Simulation summary

Calculations on the (314̄2) facet of NiSc₇Cl₁₂ [R3̄] (Sc termination above NiSc₅Cl₁₂, from the bulk band edges) with DFT (r2SCAN) yield an ionisation energy of 3.5 eV. With hybrid DFT (HSE06), we obtain for the (100) surface of CaTiSiO5 [C2/c] (ending in O over O and CaTiSiO, from the bulk band edges) an ionisation energy of 8.2 eV. Calculations on the (110) facet of CdAl₄O₇ [C2/c] (O termination above Al, from the bulk band edges) with hybrid DFT (HSE06) yield an ionisation energy of 7.8 eV. With hybrid DFT (HSE06), we obtain for the (01-12) surface of SrTi(BO3)2 [R-3] (ending in half a plane of O over B, O, half a plane of O and SrTi, from the bulk band edges) an ionisation energy of 8.4 eV. With hybrid DFT (HSE06), we obtain for the (121) facet of TmVO₃ [Pnma] (2 O termination above 2 O and O, from the bulk band edges) (remark: 4f levels left out) an ionisation energy of 5.5 eV. Calculations on the (100) surface of RbC2N7O6 [P-1] (ending in half a plane of O over O, from the bulk band edges) with hybrid DFT (HSE06) yield an ionisation energy of 8.3 eV. Calculations on the (101̄0) facet of LiEu₄(CN₂)₃I₃ [P6₃/mmc] (I termination above 2 Eu, from the bulk band edges) with DFT (r2SCAN) yield an ionisation energy of 2.0 eV. Calculations on the (001) facet of Li₅NBr₂ [Immm] (Br termination above 2 Li, from the bulk band edges) with hybrid DFT (HSE06) yield an ionisation energy of 5.4 eV. Calculations on the (110) surface of InVO4 [Cmcm] (ending in half a plane of In over O, from the bulk band edges) with DFT (r2SCAN) yield an ionisation energy of 7.8 eV. Calculations on the (101) facet of Sr₂Fe₂OSe₂F₂ [I4/mmm] (FeO termination above Sr, from the bulk band edges) with hybrid DFT (HSE06) yield an ionisation energy of 4.3 eV. Calculations on the (110) facet of SiSe₂ [P2₁/c] (Se termination above Se and SiSe₂, from the bulk band edges) with hybrid DFT (HSE06) yield an ionisation energy of 6.8 eV. Calculations on the (101̄0) facet of Sr₂H₃I [P3̄m1] (a half-occupied layer of HI termination above SrH, from the bulk band edges) with hybrid DFT (HSE06) yield an ionisation energy of 4.8 eV. Calculations on the (101) facet of Al₂GeS [I4̄2d] (a half-occupied layer of Al termination above S, Al and Ge, from the bulk band edges) with DFT (r2SCAN) yield an ionisation energy of 5.1 eV. With r2SCAN+rVV10, we obtain for the (103) facet of CuInGa₄Se₈ [P4̄2m] (Se termination above Se and Ga, from the bulk band edges) an ionisation energy of 5.5 eV. With DFT (r2SCAN), we obtain for the (112̄0) facet of La₃MnFeS₇ [P6₃] (La termination above LaS₂, from the bulk band edges) an ionisation energy of 3.9 eV. With DFT (r2SCAN), we obtain for the (0001) facet of CaSnO₃ [R3̄] (Ca termination above 3 O, from the bulk band edges) an ionisation energy of 4.5 eV. Experiment gives CaSnO3 (Pnma) an ionisation energy of 8.305 eV (film, 12 nm, in situ UPS).